{"compound": "Bi₂GeSb₂Se₇", "space_group": "P3̄m1", "method": "rev-vdW-DF2", "ρ [g/cm^3]": 6.571, "mean distance to the closest neighbouring atom [Å]": 2.850, "length of lattice vector a [Å]": 4.089, "cell parameter along the c axis [Å]": 22.45, "first-shell ⟨d⟩ at the Se site [Å]": 2.920}
{"compound": "cubic BaO₃Sn", "system": "uniaxial [110] strain of -0.75%", "method": "DFT-PBEsol", "ρ [g/cm^3]": 7.231, "mean distance to the closest neighbouring atom [Å]": 2.225, "minimum first-shell distance around O [Å]": 2.056, "largest O–ligand distance in the first coordination shell [Å]": 2.065, "average transverse strain [%]": 0.179, "measured": "unstrained BaO3Sn (cubic, Pm-3m): density = 7.23 g/cm³ (calculated from lattice constant)"}
{"compound": "CaCrO₄V", "space_group": "Imma", "method": "DFT-PBEsol", "ρ [g/cm^3]": 4.245, "mean distance to the closest neighbouring atom [Å]": 2.028, "length of lattice vector a [Å]": 6.015, "length of lattice vector b [Å]": 6.145, "cell parameter along the c axis [Å]": 8.764, "Ca-site bond length averaged over the 4 nearest neighbours [Å]": 2.156}
{"compound": "Re₂Se₃Te", "space_group": "P3m1", "method": "PBE+D3(BJ)", "ρ [g/cm^3]": 9.983, "mean distance to the closest neighbouring atom [Å]": 2.548, "length of lattice vector a [Å]": 3.318, "cell parameter along the c axis [Å]": 12.85, "Re-site bond length averaged over the 6 nearest neighbours [Å]": 2.571}
{"compound": "BaIrO3", "space_group": "Pm-3m", "method": "DFT-PBE", "ρ [g/cm^3]": 9.212, "mean distance to the closest neighbouring atom [Å]": 2.210, "length of lattice vector a [Å]": 4.083, "Ir-site bond length averaged over the 6 nearest neighbours [Å]": 2.041, "measured": "a = 4.101 Å (diffraction); BaIrO3 (9R, C2/m): density = 8.84 g/cm³ (crystallographic density)"}
{"compound": "Co₆MoNb", "space_group": "P6̄m2", "method": "DFT-PBE", "ρ [g/cm^3]": 9.600, "mean distance to the closest neighbouring atom [Å]": 2.490, "length of lattice vector a [Å]": 5.131, "cell parameter along the c axis [Å]": 4.115, "Nb-site bond length averaged over the 12 nearest neighbours [Å]": 2.573}
{"compound": "AgSb", "space_group": "Cmcm", "method": "DFT (LDA)", "ρ [g/cm^3]": 8.947, "mean distance to the closest neighbouring atom [Å]": 2.803, "length of lattice vector a [Å]": 3.992, "length of lattice vector b [Å]": 10.44, "cell parameter along the c axis [Å]": 4.093, "Ag-site bond length averaged over the 5 nearest neighbours [Å]": 2.841}
{"compound": "Sc2CoSiN4", "space_group": "P-6m2", "method": "DFT-PBEsol", "ρ [g/cm^3]": 4.295, "mean distance to the closest neighbouring atom [Å]": 1.919, "length of lattice vector a [Å]": 3.230, "cell parameter along the c axis [Å]": 9.969, "Co-site bond length averaged over the 3 nearest neighbours [Å]": 1.865}
{"compound": "AuCl₆Cs₂Ga", "space_group": "Fm3̄m", "method": "DFT-PBEsol", "ρ [g/cm^3]": 4.751, "mean distance to the closest neighbouring atom [Å]": 2.670, "length of lattice vector a [Å]": 10.14, "Cs-site bond length averaged over the 12 nearest neighbours [Å]": 3.586}
{"compound": "BiS₃Sb", "space_group": "C2/m", "method": "PBE+D3(BJ)", "ρ [g/cm^3]": 5.908, "mean distance to the closest neighbouring atom [Å]": 2.567, "length of lattice vector a [Å]": 14.22, "length of lattice vector b [Å]": 3.841, "cell parameter along the c axis [Å]": 8.807, "conventional unit-cell parameter β [°]": 93.63}
{"compound": "Cr3AuZn2", "space_group": "P-3m1", "method": "DFT-PBEsol", "ρ [g/cm^3]": 9.133, "mean distance to the closest neighbouring atom [Å]": 2.635, "length of lattice vector a [Å]": 4.359, "cell parameter along the c axis [Å]": 5.345, "Cr-site bond length averaged over the 14 nearest neighbours [Å]": 2.848}
{"compound": "NaVO2", "space_group": "C2/m", "method": "DFT-PBE", "ρ [g/cm^3]": 4.211, "mean distance to the closest neighbouring atom [Å]": 2.111, "length of lattice vector a [Å]": 5.192, "length of lattice vector b [Å]": 2.942, "cell parameter along the c axis [Å]": 5.746, "conventional unit-cell parameter β [°]": 107.9, "measured": "a = 5.176, b = 3.008, c = 5.634 Å (powder, 91.5 K, diffraction, on the paper's own axes)"}
{"compound": "In₃O₆Sc", "space_group": "R32", "system": "R32 site ordering, fraction of unlike pairs = 38%", "method": "DFT-PBE", "ρ [g/cm^3]": 6.219, "mean distance to the closest neighbouring atom [Å]": 2.127, "length of lattice vector a [Å]": 5.522, "cell parameter along the c axis [Å]": 29.45}
{"compound": "Mg₃N₄Zn₃", "space_group": "P2/m", "method": "DFT-PBE", "ρ [g/cm^3]": 4.348, "mean distance to the closest neighbouring atom [Å]": 1.979, "length of lattice vector a [Å]": 5.459, "length of lattice vector b [Å]": 3.438, "cell parameter along the c axis [Å]": 6.624, "conventional unit-cell parameter β [°]": 93.04}
{"compound": "PdNi", "space_group": "R-3m", "method": "DFT-PBE", "ρ [g/cm^3]": 10.27, "mean distance to the closest neighbouring atom [Å]": 2.628, "length of lattice vector a [Å]": 2.698, "cell parameter along the c axis [Å]": 12.70, "minimum pair distance r_min around Pd sites [Å]": 2.628}
{"compound": "Na6NBi", "space_group": "P-6m2", "method": "DFT-PBEsol", "ρ [g/cm^3]": 3.109, "mean distance to the closest neighbouring atom [Å]": 2.698, "length of lattice vector a [Å]": 5.059, "cell parameter along the c axis [Å]": 8.699, "Bi-site bond length averaged over the 5 nearest neighbours [Å]": 2.953}